Calculated properties

Compound & Symmetry & System & lab value & Functional & Remark & Calculated energy gap [eV] \\
\hline
NaYbS2 & R-3m & -1% uniaxial strain along [0001] & unstrained NaYbS2 (R-3m): band gap = 2.7 eV (optical absorption) & DFT-HSE06 & 4f levels left out & 3.3 \\
copper(II) telluride & P6$_{3}$/mmc, hexagonal & under 2.5 GPa pressure & - & RPBE & - & 0.0 \\
CuMnO$_{2}$ & P$\bar{1}$, triclinic & under 3 GPa pressure & - & r2SCANh & - & 1.7 \\
YIn$_{5}$N$_{6}$ & C2/m, monoclinic & at the lattice parameters of YSc$_{5}$N$_{6}$ & - & DFT-PBE & - & 0.7 \\
ordered Zn$_{0.25}$Hg$_{0.75}$Te & P$\bar{4}$3m, cubic & - & - & DFT-r2SCAN & doubtful & 0.0 \\
CaHfNi$_{4}$Si$_{4}$ & C2/m, monoclinic & +2% uniaxial deformation along [100], cell otherwise fixed & - & DFT-PBE & - & 0.0 \\
Ba$_{2}$Mn$_{2}$Sb$_{2}$O & P6$_{3}$/mmc, hexagonal & under uniaxial strain of -1.5% in the [0001] direction & unstrained Ba2Mn2Sb2O (P63/mmc): band gap = 0.59 eV (single crystal, transport gap) & DFT-PBE & - & 0.0 \\
yttrium monoaluminate & R32, rhombohedral & - & - & PBE+D2 & - & 4.2 \\